Computed values

1. rhombohedral boron subarsenide in R-3m: HSE HSE06 differential Raman cross section per unit volume of the most intense peak above 50 cm⁻¹ 470.4 10⁻⁹ per cm and steradian, HSE06 differential Raman cross section per unit volume summed over all non-LO lines above 50 cm⁻¹ 1358.5 10⁻⁹ per cm and steradian, HSE06 area fraction of the strongest peak in the Raman spectrum 35 %, highest Γ-point phonon frequency without LO–TO splitting (HSE06) 1045 cm^-1
2. YAG (Y3Al5O12) in Ia-3d: HSE HSE06 differential Raman cross section per unit volume of the most intense peak above 50 cm⁻¹ 9.5 10⁻⁹ per cm and steradian, HSE06 differential Raman cross section per unit volume summed over all non-LO lines above 50 cm⁻¹ 50.9 10⁻⁹ per cm and steradian, HSE06 area fraction of the strongest peak in the Raman spectrum 19 %, highest Γ-point phonon frequency without LO–TO splitting (HSE06) 871 cm^-1 [lab value: highest zone-centre phonon 857 cm⁻¹ (garnet, powder, 300 K, Raman spectroscopy)]
3. orthorhombic rubidium tetracyanoplatinate in Imma: HSE (remark: relaxed again to an a axis 8% longer than its try's) HSE06 differential Raman cross section per unit volume of the most intense peak above 50 cm⁻¹ 165.6 10⁻⁹ per cm and steradian, HSE06 differential Raman cross section per unit volume summed over all non-LO lines above 50 cm⁻¹ 571.5 10⁻⁹ per cm and steradian, HSE06 area fraction of the strongest peak in the Raman spectrum 29 %, highest Γ-point phonon frequency without LO–TO splitting (HSE06) 2267 cm^-1